First-principles data

- LaInGa in P-6m2, hexagonal: DFT (PBE) density of states within about 0.2 eV of the Fermi energy 0.555 states/eV per atom, mean carrier speed at the Fermi energy 4.937 10⁵ m/s
- Sc3BN4 in I4/mmm, tetragonal: DFT (PBE) calculated band gap 0.0 eV
- In4PN3 in P-43m, cubic: MACE-MPA-0 (machine-learned potential) empirically estimated Vickers hardness 5.633 GPa, longitudinal acoustic velocity (polycrystalline average) 5.067 km/s, transverse sound velocity vt of the polycrystalline aggregate 2.466 km/s, Debye temperature derived from elastic moduli 314.7 K
- technetium mononitride in Fm-3m, cubic: DFT (PBEsol) density of states within about 0.2 eV of the Fermi energy 1.045 states/eV per atom, mean carrier speed at the Fermi energy 4.131 10⁵ m/s
- Cd2As3I in C2/c: DFT (PBEsol) length of lattice vector a 8.408 angstrom, b-axis length 9.568 angstrom, c 7.957 angstrom, density ρ 6.091 g/cm³, mean nearest-neighbour distance 2.588 angstrom, angle between the a and c axes of the conventional cell 100.9 ° [observed: a = 8.436, b = 9.594, c = 7.952 Å (diffraction structure refinement, on the paper's own axes)]
- Pb2SSe in R-3m, +0.5% biaxial strain in the (0001) plane: DFT (PBE) average volume per atom 29 A^3/atom
- tantalum nitride in P-62m, hexagonal: DFT (PBEsol) formation energy per atom -1.4 eV atom⁻¹ [observed: TaN (hexagonal): formation enthalpy -252.5 kJ/mol, or -1.308 eV/atom]
- Cr2OSI2 in Pmm2, at 1 GPa: rev-vdW-DF2 net magnetization 1.0 μB per atom
- ZrTiWSi6 in P2, monoclinic: DFT (PBEsol) density of states within about 0.2 eV of the Fermi energy 0.253 states/eV per atom
- Ta2NbWO8 in P-1, triclinic: DFT (PBEsol) length of lattice vector a 4.948 angstrom, b-axis length 5.632 angstrom, c 5.698 angstrom, density ρ 9.215 g/cm³, mean nearest-neighbour distance 2.000 angstrom
- strontium disilicide in R-3m, rhombohedral: DFT-LDA (remark: doubtful: it includes the strain energy of another functional's geometry) formation energy per atom -0.4 eV atom⁻¹ [observed: SrSi2 (I41/amd): formation enthalpy -120.9 kJ/mol (298 K, Knudsen effusion mass spectrometry and weight loss)]
- SrCaHfMnO6 in Pmmm: DFT (PBEsol) density ρ 6.320 g/cm³, mean nearest-neighbour distance 2.074 angstrom, length of lattice vector a 3.981 angstrom, b-axis length 5.485 angstrom, c 5.500 angstrom, mean Hf-site bond distance (CN = 6) 2.015 angstrom
- CuAc4HgGe2 in R-3m, rhombohedral: DFT (PBEsol) calculated band gap 0.0 eV
- hafnia in Pca2_1, orthorhombic: GW (G0W0 from PBEsol) calculated band gap 6.1 eV [observed: HfO2 (amorphous): band gap 5.7 eV (electron energy loss spectroscopy)]
- rhombohedral indium(III) oxide: DFT (PBEsol) length of lattice vector a 5.512 angstrom, c 14.54 angstrom, density ρ 7.231 g/cm³, mean nearest-neighbour distance 2.131 angstrom [observed: a = 5.487, c = 14.51 Å (α, corundum), density 7.311 g/cm³ (hexagonal)]
- BaSr2Ti3O9 in P-3m1, trigonal, biaxially strained by +1% in the (0001) plane: r2SCAN meta-GGA length of lattice vector a 5.633 angstrom, c 6.786 angstrom, density ρ 5.345 g/cm³, mean nearest-neighbour distance 2.138 angstrom, shortest O–X distance (X in the first shell) 1.977 angstrom, longest O–neighbour distance in the first coordination sphere 1.986 angstrom
- antimony sulfide, ultrathin sheet, biaxially strained in plane by -1%: SCAN ionization potential 6.0 eV
- GeSi2N4 in P2_1/m, monoclinic, uniaxial ε_[010] = +2%, ε⊥ = 0: PBE+D3(BJ) calculated Eg (direct) 3.875 eV
- WMo3S8 in P-6m2, hexagonal: rSCAN conduction-band effective mass 0.57 mₑ
- cubic potassium zinc fluoride, +1% [001] uniaxial strain: DFT (PBE) (remark: doubtful) harmonic average of the effective mass of holes over crystal directions 1.121 mₑ
- WSTe, ultrathin sheet, biaxially strained in plane by +0.5%: PBE0@PBE calculated Eg (direct) 2.586 eV
- antimony(III) telluride in R-3m, rhombohedral: PBE+D3(BJ) average volume per atom 31 A^3/atom [observed: volume 31.97 Å³/atom (302 K, diffraction)]
- 18R-zinc sulphide, biaxially strained by +0.5% in the (0001) plane: Stillinger-Weber (force field) E_strained − E_unstrained 0.295 meV/atom, average in-plane normal stress (+ tensile, − compressive) 0.476 GPa
- TaTi3Si4 in Pmmm, orthorhombic: DFT (PBEsol) formation energy per atom -0.5 eV atom⁻¹
- VSeTe in R3m: r2SCAN meta-GGA density of states within about 0.2 eV of the Fermi energy 0.183 states/eV per atom, mean carrier speed at the Fermi energy 2.091 10⁵ m/s, spin polarisation near the Fermi level -12.65 %, largest local magnetic moment (spin contribution) 1.085 μB
- Sr2TiNbO6 in Fm-3m, cubic: DFT (PBE) density of states within about 0.2 eV of the Fermi energy 0.207 states/eV per atom
- SnCdO2 in P4mm, tetragonal: rev-vdW-DF2 formation energy per atom -1.1 eV atom⁻¹
- KLi2BN2 in I4/mmm, tetragonal, biaxially strained by +1.5% in the (110) plane: HSE06@PBE calculated band gap 4.7 eV
- Ti2Ta3Nb3C4 in P3m1, -1.5% uniaxial strain along [0001]: PET-OMat-S (machine-learned potential) average volume per atom 14 A^3/atom
- SrCa2F6 in I4/mmm, tetragonal, biaxially strained by -2% in the (001) plane: PBE0 calculated Eg (direct) 9.927 eV
- Hg3Cd3STe5 in Pmmm, orthorhombic, at p = 1.5 GPa: r2SCAN meta-GGA length of lattice vector a 4.152 angstrom, b-axis length 6.019 angstrom, c 12.61 angstrom, density ρ 8.475 g/cm³, mean nearest-neighbour distance 2.903 angstrom, shortest Cd–X distance (X in the first shell) 2.744 angstrom
- RuAl3 in P-6m2, hexagonal: DFT (PBEsol) density of states within about 0.2 eV of the Fermi energy 0.596 states/eV per atom, mean carrier speed at the Fermi energy 5.326 10⁵ m/s